DFT results

1. NaReO4 (I41/a), +1.2% biaxial strain in the (001) plane: PBEsol energy relative to the unstrained cell 0.274 meV/atom, mean in-plane stress, positive in tension 0.483 GPa
2. InAgS2 (Aem2): revTPSS (remark: doubtful: it includes the strain energy of another functional's geometry) energy relative to the I-42d order 38.66 meV/atom
3. ordered W0.5Mo0.5S2 (P-6m2), -2% uniaxial strain parallel to [11-20]: optB88-vdW hole mass (harmonic mean over directions) 0.763 m_e, energy relative to the unstrained cell 5.035 meV/atom, uniaxial stress, positive in tension -4.508 GPa
4. Y2GaSc2N5 (I4/mmm), +0.5% uniaxial strain parallel to [100]: PBEsol volume 12 Å³ per atom
5. BiLiO3 (R-3c), under an applied pressure of 2.5 GPa: revTPSS volume 12 Å³ per atom
6. PbSi2Ge3 (I-4m2), lattice parameters set to SnSi2Ge3 values: PBEsol lowest optical phonon at the zone centre (negative if imaginary) 36.78 cm⁻¹
7. AgLi2P (P63/mmc), under an applied pressure of 3 GPa: r2SCAN change in volume -4.731 %
8. stannite SnZnAg2S4: PW91 (remark: doubtful: it includes the strain energy of another functional's geometry) energy of formation -0.4 eV per atom
9. Ni6FeMn (Cmmm), under biaxial strain of +3% in the (001) plane, other dimensions fixed: PBEsol mean distance to the nearest neighbour 2.496 Å, shortest distance from Mn to its first shell of neighbours 2.508 Å, longest distance from Mn to its first shell of neighbours 2.568 Å
10. MnPbSe2 (I41/amd), lattice parameters set to CaMnSe2 values: PBEsol net moment 0.0 μB per atom
11. ordered Sc0.8In0.2N (I4/m), +1% isotropic strain within the (001) plane: PBEsol volume 12 Å³ per atom
12. rock-salt BaS (Fm-3m), +2% uniaxial strain along [001], other dimensions held: GW (G0W0 from PBE) calculated band gap 3.4 eV [experiment: unstrained BaS (Fm-3m): band gap = 3.81 eV (an indirect gap, at an unstated temperature)]
13. ordered GaAs0.8Sb0.2 (I-4m2): BLYP volume 27 Å³ per atom
14. GaCaGeH (P3m1), under biaxial strain of +2% in the (0001) plane, other dimensions fixed: LDA lowest optical phonon at the zone centre (negative if imaginary) 141.4 cm⁻¹
15. ferroelectric NbLiO3 (R3c), under an applied pressure of 1.5 GPa: PBEsol (remark: doubtful) hole mass (harmonic mean over directions) 1.814 m_e
16. Pb3Si5 (Amm2), lattice parameters set to Sn3Si5 values: PBEsol density of states within about 0.2 eV of the Fermi level 0.170 states/eV per atom